First-principles data

Sr2HfTiO6 (space group P4mm), +1.5% biaxial strain in the (001) plane
functional: PBEsol
volume per atom: 13.2 Å^3/atom

NaZrS2 (space group R3m)
functional: LDA
volume per atom: 19.0 Å^3/atom

ZrCo6Ge3Si3 (space group P-6m2), +2.4% (0001) biaxial strain
functional: PBEsol
volume per atom: 12.7 Å^3/atom

AlB2N2P (space group P3m1)
functional: MACE-MPA-0 (machine-learned potential)
volume per atom: 9.6 Å^3/atom

PtZnAl (space group F-43m)
functional: MACE-MPA-0 (machine-learned potential)
volume per atom: 17.5 Å^3/atom

vacancy-ordered double perovskite Cs2MoCl6 (space group Fm-3m)
functional: r²SCAN
volume per atom: 30.8 Å^3/atom
experiment: volume = 29.58 Å³/atom (293 K, diffraction)

W4Ag (space group Fmmm), -1.2% biaxial strain in the (001) plane
functional: EAM (force field)
volume per atom: 16.2 Å^3/atom

TaVN2 (space group P-6), -0.75% uniaxial strain along [1-100]
functional: PBEsol
volume per atom: 10.1 Å^3/atom

Nb7Pt6 (space group R-3m)
functional: SevenNet-0 (machine-learned potential)
volume per atom: 17.2 Å^3/atom

In3Ga2AlN6 (space group Cm), uniaxial [001] strain of +1%
functional: PBE
volume per atom: 13.7 Å^3/atom

Cu2AuIn (space group F-43m), external pressure of 12 GPa
functional: PBEsol
volume per atom: 14.2 Å^3/atom

As (space group Im-3m)
functional: PBEsol
volume per atom: 18.1 Å^3/atom
experiment: As (R-3m): volume = 21.52 Å³/atom (299 K, diffraction)

Li2GeS3 (space group Cc)
functional: LDA
volume per atom: 19.1 Å^3/atom

Au4InBi (space group P-6m2), external pressure of 8 GPa
functional: MACE-MPA-0 (machine-learned potential)
volume per atom: 19.7 Å^3/atom

α-GeTe (space group R3m)
functional: MACE-MPA-0 (machine-learned potential)
volume per atom: 28.6 Å^3/atom
experiment: GeTe (Fm-3m): volume = 27.27 Å³/atom (diffraction)

Sb2S3 (space group Pnma)
functional: PBE+D3(BJ)
volume per atom: 23.4 Å^3/atom
experiment: volume = 24.30 Å³/atom (diffraction)

GeSb2Se4 (space group I-4m2), external pressure of 1 GPa
functional: PET-OMAD-S (machine-learned potential)
volume per atom: 24.8 Å^3/atom

ordered Ta0.5Nb0.5Co2 (space group P-6m2)
functional: PBEsol
volume per atom: 12.2 Å^3/atom

ordered Hf0.5Zr0.5Se2 (space group P-4m2)
functional: PBEsol
volume per atom: 23.1 Å^3/atom

ordered Zr0.5Ti0.5Si (space group Pmmm)
functional: r²SCAN
volume per atom: 16.2 Å^3/atom

TaSiC2 (space group P63mc)
functional: PBEsol
volume per atom: 12.2 Å^3/atom

Sb2BiClI2 (space group Pmc21)
functional: PBE+D3(BJ)
volume per atom: 34.1 Å^3/atom

hexagonal-diamond Ge (space group P63/mmc)
functional: PBE
volume per atom: 23.8 Å^3/atom
experiment: Ge (Fd-3m): volume = 22.64 Å³/atom (298 K, diffraction)

wurtzite AlSb (space group P63mc)
functional: rSCAN
volume per atom: 29.4 Å^3/atom
experiment: AlSb (F-43m): volume = 28.86 Å³/atom (diffraction)